Calculated properties

When Li₂CaSiSe₄ in I4̄2m, tetragonal is calculated with r2SCAN+rVV10, the volume is 22.2 Å³/atom.
When MnCo₅Ga₄ in C2/m, monoclinic is calculated with r2SCAN meta-GGA, the volume is 11.8 Å³/atom.
When Mg₄V₂O₉ in P3̄c1, trigonal is calculated with r2SCAN+U, the volume is 9.9 Å³/atom.
We ran r2SCAN meta-GGA on BiPt₂O₄ in I4₁/a, tetragonal and found that its volume is 12.7 Å³/atom.
As measured, Sr3Sn2O7 (Cmcm) has a volume of 14.12 Å³/atom (diffraction). When Sr₃Sn₂O₇ in I4/mmm, tetragonal is calculated with r2SCAN meta-GGA, the volume is 14.2 Å³/atom.
When LaYTi₂O₆ in Pmc2₁, orthorhombic is calculated with r2SCAN+U, the volume is 12.2 Å³/atom.
We ran r2SCAN0 on ordered Hf₀.₈₇₅Zr₀.₁₂₅O₂ in Fm3̄m, cubic and found that its volume is 10.7 Å³/atom.
When Sr2GaSnN in P21/m is calculated with r2SCAN+rVV10, the volume is 25.3 Å³/atom.
When Y7In8VTe16 in R-3m is calculated with HSEsol, the volume is 31.8 Å³/atom.
We ran r2SCAN meta-GGA on Rb2CdGeSe4 in I-42m and found that its volume is 30.0 Å³/atom.
When Ca2PF in Pmmn is calculated with r2SCAN meta-GGA, the volume is 21.2 Å³/atom.
We ran r2SCAN+rVV10 on Sc₃CuGe₃ in C2/m, monoclinic and found that its volume is 17.7 Å³/atom.